Formula & Space group & System & Theory & Remark & Computed band gap [eV] & experiment \\
\hline
cubic Li2S & - & (1 1 0) slab, thickness t = 6.1 Å & HSE06 & - & 4.15 & - \\
monoclinic ordered Mg0.5Zn0.5Cl2 & C2/m & two-dimensional structure, 2 monolayers & HSE06@PBE & - & 5.98 & - \\
orthorhombic ordered Sn0.5Si0.5O2 & Cmmm & - & HSE06@PBE & - & 4.32 & - \\
α-OSn & P4/nmm & two-dimensional structure, 4 monolayers & LDA & doubtful: the gap is so narrow that the bands may be crossed or inverted & 0.09 & OSn (P4/nmm): optical gap = 4.2 eV (nanostructure, 1 layer, electron energy-loss onset) \\
tetragonal As4GaIn4P & I-4m2 & (1 0 0) slab, thickness t = 6.3 Å & PBEsol & - & 0.24 & - \\
monoclinic ordered CaI0.25Br1.75 & Cm & - & PBEsol & - & 3.91 & - \\
trigonal Al2GaSiSr & P-3m1 & (11-20) slab, thickness t = 4.2 Å & PBE & - & 0.00 & - \\
monoclinic SSb2SeTe & P2_1/m & two-dimensional structure, layer number N = 1 & r²SCAN+rVV10 & - & 0.85 & - \\